{"formula": "Rb2HgF6", "sg": "Fm-3m", "case": "-1.6% uniaxial strain along [001]", "xc": "PET-OMat-S (machine-learned potential)", "mean atomic volume [Å3/atom]": 20}
{"formula": "ZnTe", "sg": "P6422", "case": "-2% biaxial strain in the (10-10) plane", "expt.": "unstrained ZnTe (F-43m): volume = 28.22 Å³/atom (diffraction)", "xc": "r²SCAN", "mean atomic volume [Å3/atom]": 25}